First-principles data

- SnSi<sub>3</sub>C<sub>4</sub> in P-43m, cubic, at a pressure of 12 GPa: HSE06@PBE theoretical band-gap energy 2.59 eV
- half-Heusler TaFeSb: GGA-PBE lowest Γ-point phonon frequency excluding acoustic modes (imaginary reported as negative) 176.5 cm⁻¹
- FeCoAl<sub>2</sub>As<sub>2</sub> in R-3m, rhombohedral: MACE-MPA-0 (machine-learned potential) (remark: without LO-TO splitting) maximum zone-center phonon frequency (no LO-TO splitting) 258 cm⁻¹
- rock salt MgO: PW91 G<sub>H</sub> 119.4 GPa, aggregate Young's modulus Y (VRH) 278.6 GPa, single-crystal elastic constant C11 262.9 GPa, single-crystal elastic constant C44 141.4 GPa [experiment: shear modulus 128 GPa (cubic, polycrystal, 293 K), Young's modulus 310 GPa (NaCl type, polycrystal), C11 294 GPa (periclase, single crystal, 298 K), C44 156.13 GPa (single crystal, 298 K)]
- LaYO<sub>3</sub> in P3m1, trigonal, -1.2% equibiaxial strain in (11-20): GGA-PBE static dielectric constant ε<sub>0</sub> 23.3 [experiment: LaYO3 (Pnma): static permittivity 29 (film, La2O3 and Y2O3 combined 1:1)]
- Al<sub>4</sub>PAs<sub>2</sub>Sb in R3m, rhombohedral: DFT-LDA V/N 23.1 Å3/atom
- Cd<sub>3</sub>ZnS<sub>4</sub> in P-43m, cubic, under +1.5% shear between [001] and [110]: GGA-PBEsol (remark: doubtful) ε<sub>∞</sub> (isotropic average) 6.365
- 3C-SiC in F-43m, at 2.5 GPa: PW91 V/N 10.4 Å3/atom [experiment: SiC (F-43m) at ambient pressure: volume 10.35 Å³/atom (diffraction)]
- GaAlB2N4 in P3m1: GGA-PBEsol (remark: without LO-TO splitting) maximum zone-center phonon frequency (no LO-TO splitting) 1183 cm⁻¹
- SrTiNi<sub>2</sub>Bi<sub>2</sub> in R3m, rhombohedral, +0.8% equibiaxial strain in (0001): GGA-PBEsol lattice strain perpendicular to the (0001) planes -0.848 %
- Zr<sub>6</sub>CAs<sub>5</sub> in C2/m, monoclinic: GGA-PBEsol formation energy -1.11 eV atom⁻¹
- Co<sub>2</sub>AgPd in P-6m2, hexagonal, under uniaxial strain of +1.6% in the [1-100] direction: EAM (force field) energy difference ΔE with respect to the unstrained lattice 1.633 meV per atom, uniaxial normal stress (compression negative) 2.380 GPa
- WReS<sub>3</sub>Te in P3m1, trigonal: SCAN theoretical band-gap energy 0.00 eV
- zinc-blende GaP in F-43m: r²SCAN (remark: without LO-TO splitting) maximum zone-center phonon frequency (no LO-TO splitting) 360 cm⁻¹ [experiment: highest zone-centre phonon 364.8 cm⁻¹ (far-infrared ellipsometry)]
- rutile SnO2 in P42/mnm: WC V/N 12.6 Å3/atom [experiment: volume 11.91 Å³/atom (diffraction)]
- BeBr2 in Ibam, -1.5% uniaxial strain along [001]: PBEsol+D3(BJ) theoretical band-gap energy 5.20 eV
- Zr3GeO8 in Cm: rigid-ion Morse (force field) lowest Γ-point phonon frequency excluding acoustic modes (imaginary reported as negative) -31.20 cm⁻¹
- GeSi<sub>2</sub>O<sub>6</sub> in C222, orthorhombic, -1.5% equibiaxial strain in (001): GGA-PBEsol unit cell dimension a 5.066 Å, b-axis length 8.913 Å, length of lattice vector c 5.773 Å, mass per unit volume 2.864 g/cc, nearest-neighbor distance averaged over all atoms 1.627 Å, lattice strain perpendicular to the (001) planes 1.841 %
- Mn<sub>6</sub>FeNi in Pm-3, cubic: PET-OMat-S (machine-learned potential) formation energy 0.01 eV atom⁻¹
- NbAl<sub>5</sub> in P6<sub>3</sub>22, hexagonal, +1.6% uniaxial deformation along [0001], cell otherwise fixed: GGA-PBE energy difference ΔE with respect to the unstrained lattice 2.198 meV per atom, uniaxial normal stress (compression negative) 2.791 GPa
- ZrTiSi<sub>2</sub> in P2<sub>1</sub>/m, monoclinic: GGA-PBE density of states N(E) averaged over approximately E<sub>F</sub> ± 0.2 eV 0.313 states/eV per atom
- Li<sub>7</sub>Mg in P-6m2, hexagonal, +2.4% equibiaxial strain in (0001): r²SCAN (remark: doubtful: the k-mesh, or the interpolation on it, may be too coarse) V/N 21.4 Å3/atom
- TaN in P6<sub>3</sub>/mmc, hexagonal: LDA+SOC theoretical band-gap energy 0.00 eV [experiment: TaN (ε, hexagonal, P-62m): band gap 0 eV (a metal, no gap)]
- W2GeSi3 in Amm2: GGA-PBEsol longest W bond length in the first coordination shell 2.698 Å